Crystal  Symmetry  System  Method  Remark  Highest zone-center phonon [cm-1]  measured
HfZrSe4  -  two-dimensional crystal, under an in-plane biaxial strain of +2%  DFT-PBE  without LO-TO splitting  228  -
BaS  P6_3/mmc, hexagonal  under uniaxial strain of +0.8% in the [1-100] direction  PET-OMat-S (machine-learned potential)  without LO-TO splitting  225  unstrained BaS (Fm-3m): highest zone-centre phonon 150 cm⁻¹ (infrared reflection TO mode)
Sc3AlN4  P4/mmm, tetragonal  -  DFT-PBE  without LO-TO splitting  733  -
AgS4Cl  I41/amd  -  PET-OMat-S (machine-learned potential)  without LO-TO splitting  627  -
TaS2  -  two-dimensional crystal  DFT-PBE  without LO-TO splitting  385  -
cubic LaAlO3  Pm-3m, cubic  +2.25% biaxial strain in (001), no Poisson relaxation  MACE-MPA-0+D3(BJ) (machine-learned potential)  without LO-TO splitting  637  -
PtCu  P4/mmm, tetragonal  at p = 6 GPa  DFT-PBE  without LO-TO splitting  239  -
wurtzite ZnS  P6_3mc, hexagonal  under biaxial strain of -1.5% in the (0001) plane  DFT-PBE  without LO-TO splitting  327  unstrained ZnS (F-43m): highest zone-centre phonon 277 cm⁻¹ (Raman scattering at room temperature)
SrSnSe3  P6_3mc, hexagonal  -  MACE-MPA-0 (machine-learned potential)  without LO-TO splitting  201  -
MgBi2HfO6  R3, rhombohedral  -  MACE-MPA-0 (machine-learned potential)  without LO-TO splitting  650  -
BeGa2O4  P21/m  +2.4% biaxial strain in the (001) plane  DFT-PBE  without LO-TO splitting  802  -
SnTiS2Se2  P2/m, monoclinic  -  PBE+D3(BJ)  without LO-TO splitting  330  -
sinoite (Si2N2O)  -  at p = 10 GPa  DFT-PBE  without LO-TO splitting  1058  -
TiSiO4  Cmmm, orthorhombic  under biaxial strain of +1% in the (001) plane  rigid-ion Morse (force field)  without LO-TO splitting  937  -
BN  P-6m2, hexagonal  [11-20] axis strained by +1%, remaining dimensions unchanged  rev-vdW-DF2  without LO-TO splitting  1324  unstrained BN (hexagonal, AA' stacking, P63/mmc): highest zone-centre phonon 1366 cm⁻¹ (Raman spectroscopy)
MnFeCo3Ni3  P4mm  -  PET-OMat-S (machine-learned potential)  without LO-TO splitting  282  -